GaAl3O6 (space group R3) by DD-RSH-CAM with spin-orbit coupling → calculated band gap 8.7 eV [measured: GaAl3O6 (alloy, R-3c): band gap = 7.88 eV (film, XPS energy-loss onset)]
SnGe2F8 (space group P21/c) by HSE06 → calculated band gap 5.2 eV
BaLuHO2 (space group P212121) by DD-r2SCANH with spin-orbit coupling → calculated band gap 5.8 eV
K2Ni2C6O15 (space group R-3c) by r2SCAN+U → calculated band gap 4.1 eV
GdLu2H3O3 (space group P-6) by HSE06 → calculated band gap 4.6 eV
LaTeF (space group P63/mmc) by HSE06 → calculated band gap 1.6 eV
LiBC (space group P63/mmc) by DD-RSH-CAM → calculated band gap 1.6 eV
GeTe (space group P3m1) by rev-vdW-DF2 → calculated band gap 0.2 eV [measured: GeTe (amorphous): optical gap = 0.7 eV (298 K, Tauc gap)]
Rh3SnGe2 (space group P6/mmm) by LDA → calculated band gap 0.0 eV
NiIn14Ge6S28 (space group P-1) by r2SCANh → calculated band gap 1.6 eV
ScSnS2Br (space group Pnma) by HSE06 → calculated band gap 2.4 eV
Li10BaLa4Al4SiO20 (space group Cm) by PBE0 → calculated band gap 7.1 eV
HfV3MoOs (space group R3m) by r2SCAN → calculated band gap 0.0 eV
PbZrO3 (space group Pbam) by HSE06 → calculated band gap 3.9 eV
La3Bi5O8I4Cl4 (space group P4mm) by DD-RSH-CAM with spin-orbit coupling → calculated band gap 2.1 eV
Sn4SF6 (space group R3) by HSE06 → calculated band gap 3.3 eV
RbLiCuAlSnS5 (space group P2221) by HSE06 → calculated band gap 2.5 eV
chalcopyrite AgAlS2 (space group I-42d) by DD-RSH-CAM with spin-orbit coupling → calculated band gap 3.9 eV [measured: band gap = 3.13 eV (chalcopyrite)]
Ti3Ta2WO14 (space group P21/m) by r2SCAN+rVV10 → calculated band gap 1.4 eV
Na2ZnTiSe4 (space group I-42m) by HSE06 → calculated band gap 2.5 eV
Ca17PbO18 (space group P4/mmm) by an optimally tuned hybrid with spin-orbit coupling → calculated band gap 3.4 eV
LaZnAsO (space group R-3m) by r2SCAN → calculated band gap 1.2 eV [measured: LaZnAsO (phase not stated): band gap = 1.5 eV (approximate)]
Ca7Cu8NiO16 (space group Amm2) by HSE06 → calculated band gap 2.4 eV
BTe (space group C2/m) by r2SCAN → calculated band gap 1.8 eV